| Crystal | Symmetry | expt. | Method | Remark | Theoretical band gap [eV] |
|---|---|---|---|---|---|
| BiNiO₅As | P1̄ | - | r2SCAN+U | - | 3.60 |
| wurtz-stannite HgCu₂SiS₄ | - | - | HSE06 | - | 1.64 |
| KSbB₂O₆ | Cc | - | HSE06 | - | 4.99 |
| TiHf₂O₆ | Pbcn | - | r2SCAN+rVV10 | - | 3.82 |
| Cu₂B₂SeS₃ | C2 | - | HSE06 | - | 2.54 |
| ordered Zr₀.₇₅Ti₀.₂₅N | R3̄m | - | PBEsol | - | 0.00 |
| Gd3YO6 | R-3 | - | HSE06 | - | 5.52 |
| ZrCa₂O₄ | Pbam | - | r2SCAN+rVV10 | - | 4.33 |
| MoLaO₃ | Pnma | - | r2SCAN+U+rVV10 | - | 2.94 |
| Sn₃SrSe₄ | R3m | - | HSEsol | - | 0.43 |
| CrHoO₄ | I4₁/amd | - | HSE06 | 4f levels left out | 2.23 |
| tetradymite-type Sb₂Te₂Se | - | band gap 0.34 eV (296 K, optical transmission) | HSE06+D3 | - | 0.30 |
| CuLuO₂ | P6₃/mmc | - | HSE06 | - | 3.91 |
| ZnHg₂Se₃ | Imm2 | - | r2SCAN+rVV10 | - | 0.00 |
| PbCrO4 | P21/c | band gap 2.3 eV | r²SCAN | - | 2.08 |
| Ga₂Sr₃O₆ | R3̄ | - | r²SCAN | - | 3.45 |